Computed values

With LDA, we obtain for a (101̄0) thin film of ZnTe (zinc telluride) (approx. thickness 11 Å, Se instead of the outermost Te) an IP of 5.70 eV.
Calculations on neutral S_Se in ordered InTe₀.₅Se₀.₂₅S₀.₂₅ (P3m1) (supercell size: 32 atoms) with HSE06@PBE yield a calculated largest spacing between adjacent energy levels near the Fermi level of 0.441 eV and a calculated highest occupied to lowest unoccupied eigenvalue gap of 0.441 eV.
With PET-MAD-S 1.6 (machine-learned potential), we obtain for ordered Al₀.₅Ga₀.₅As (P4/mmm) a G_H of 41.53 GPa, a VRH-averaged elastic modulus E of 107.0 GPa and an energy of mixing ΔE_mix (reference states: AlAs and GaAs, both in space group Fm3̄m) of 1.850 meV per atom.
With PBE, we obtain for Zn substituting for Li in LiSrTiH6 (F-43m) (1 in 4) (remark: doubtful: the cell isn't fully relaxed) a net magnetic moment of the simulation cell (spin only) of 5.001 Bohr magnetons and a largest on-site spin moment of 0.981 Bohr magnetons.
Calculations on a (010)-oriented surface of YHfCoNi (Pmc2₁) (15.4-Å-thick slab) with PBE yield a mean distance to the closest neighbouring atom of 2.571 Å, a slab thickness between the outermost nuclei of 14.43 Å and a minimum nearest-neighbour distance of 2.402 Å.
Calculations on a (100)-oriented surface of orthorhombic calcium manganate (7.9-Å-thick slab) with PBEsol (remark: not the ground state) yield a surface formation energy of 1.18 J m-2.
Calculations on an ultrathin sheet of GeTe (germanium monotelluride) with r2SCAN yield an IP of 4.27 eV.
With r2SCAN, we obtain for ZrTaSi₄ (F222) a D(E) averaged from about 0.4 eV below to about 0.4 eV above E_F of 0.224 states/eV per atom.
With PBEsol, we obtain for neutral v_Cd (site 1 of 2) in ordered Mg₀.₂₅Cd₀.₅Zn₀.₂₅O (Pm) (supercell size: 32 atoms) a mean radial shift ⟨Δr⟩ of the defect's first neighbours (negative if inward) of 0.202 Å and a maximum host-atom displacement Δr_max of 0.469 Å.
Calculations on neutral v_Si in CrB-type zirconium monosilicide (supercell size: 24 atoms) with PBEsol yield a D(E) averaged from about 0.4 eV below to about 0.4 eV above E_F of 0.480 states/eV per atom.
With PBEsol, we obtain for the (100) surface of MgSc2Ga2 (P4/mbm) (7.2 Å film) a mean distance to the closest neighbouring atom of 2.763 Å, a slab thickness between the outermost nuclei of 5.930 Å and a minimum nearest-neighbour distance of 2.713 Å.
With PBEsol, we obtain for the (101) surface of SrFe2As2 (I4/mmm) (7.4 Å film) (remark: doubtful) a mean distance to the closest neighbouring atom of 2.426 Å, a slab thickness between the outermost nuclei of 5.633 Å and a minimum nearest-neighbour distance of 2.224 Å.
With PBEsol, we obtain for neutral v_Co in B2 CoFe (supercell size: 32 atoms) a net magnetic moment of the simulation cell (spin only) of 69.14 Bohr magnetons and a largest on-site spin moment of 2.742 Bohr magnetons.
Calculations on an ultrathin sheet of ordered InSe₀.₇₅S₀.₂₅ (Pm) (number of layers: 2) with r2SCAN+D3(BJ) yield a mean distance to the closest neighbouring atom of 2.600 Å, a thickness t measured between outermost atomic centres of 13.78 Å and a mean interlayer spacing ⟨d⟩ of 8.404 Å.
With PBE, we obtain for Cs₂PbSnICl₅ (Pmmm) an electron effective mass of 0.25 m0.
With PBEsol, we obtain for Au_Ni (next to 6 Si) in WNiSi (Amm2) (dopant: Au, 25%) a D(E) averaged from about 0.4 eV below to about 0.4 eV above E_F of 0.619 states/eV per atom.
Calculations on a (112̄0)-oriented surface of Cr₂NCl (P3m1) (4.7-Å-thick slab) with PBEsol (remark: doubtful) yield a D(E) averaged from about 0.2 eV below to about 0.2 eV above E_F of 0.992 states/eV per atom.
Calculations on neutral v_Al in zinc-blende aluminium phosphide (F4̄3m) (supercell size: 54 atoms) with r2SCAN (remark: doubtful: the moment doesn't fit the electron count, so bands are partly filled on this k-mesh) yield a net magnetic moment of the simulation cell (spin only) of 1.248 Bohr magnetons and a largest on-site spin moment of 0.137 Bohr magnetons.
With PBEsol, we obtain for Y₂GeSiO₇ (Cm) a transverse acoustic velocity v_T in polycrystalline form of 3.440 km/s and a Θ_D (elastic) of 482.6 K.
Calculations on orthorhombic perovskite sodium tantalum oxide (Pnma) with HSE06@PBE yield a calculated band gap of 4.40 eV. In the lab, it shows a band gap of 4.0 eV (perovskite, powder, diffuse reflectance).
With PBE, we obtain for ordered AuBr₀.₇₅Cl₀.₂₅ (Imm2) a calculated band gap of 2.05 eV.
Calculations on neutral Liᵢ in NbW₃S₈ (Pmm2) (supercell size: 24 atoms) with GFN1-xTB (tight binding) yield a D(E) averaged from about 0.4 eV below to about 0.4 eV above E_F of 0.196 states/eV per atom.
Calculations on Nb substituting for Zr in ZrSe2 (P21/c) (6.25% Nb) with PBEsol (remark: doubtful: the moment doesn't fit the electron count, so bands are partly filled on this k-mesh) yield a net magnetic moment of the simulation cell (spin only) of 0.750 Bohr magnetons and a largest on-site spin moment of 0.385 Bohr magnetons.
Calculations on the (100) surface of tetragonal YOCl (P4/nmm) (3.9 Å film) with PBE yield a mean distance to the closest neighbouring atom of 2.404 Å, a slab thickness between the outermost nuclei of 2.913 Å and a minimum nearest-neighbour distance of 2.166 Å.
Calculations on the (110) surface of AgCuNiSn (F-43m) (4.4 Å film) with LDA (remark: doubtful: it includes the strain energy of another functional's geometry) yield a surface formation energy of 1.24 J m-2.
Calculations on a (100)-oriented surface of W₄BO (I4̄m2) (8.7-Å-thick slab) with LDA yield an E_vac − E_F of 4.86 eV.
Calculations on a (100)-oriented surface of Ba₂SnPbO₆ (I4/m) (5.9-Å-thick slab) with SevenNet-l3i5 (machine-learned potential) yield a surface formation energy of 0.69 J m-2.
Calculations on Ge_Si (site 1 of 2) in ordered Hf₀.₅Zr₀.₅SiO₄ (I4̄) (on 1 of 4 sublattice sites) with HSE06@PBE yield a calculated largest spacing between adjacent energy levels near the Fermi level of 6.307 eV and a calculated highest occupied to lowest unoccupied eigenvalue gap of 6.307 eV.
Calculations on a (001)-oriented surface of MgTa₂O₆ (magnesium tantalate) (P4₂/mnm) (13.8-Å-thick slab) with PBEsol yield an electron affinity (EA) of 4.81 eV.
With revPBE, we obtain for breithauptite (NiSb) (P63/mmc) a D(E) averaged from about 0.4 eV below to about 0.4 eV above E_F of 0.577 states/eV per atom.
With PBE, we obtain for a neutral Ir-on-Ru antisite in RuIr (P-6m2) (36-atom cell) a D(E) averaged from about 0.4 eV below to about 0.4 eV above E_F of 0.929 states/eV per atom.
With PBEsol, we obtain for MgZnTe2 (P-4m2) a calculated largest spacing between adjacent energy levels near the Fermi level of 1.530 eV and a calculated highest occupied to lowest unoccupied eigenvalue gap of 1.530 eV.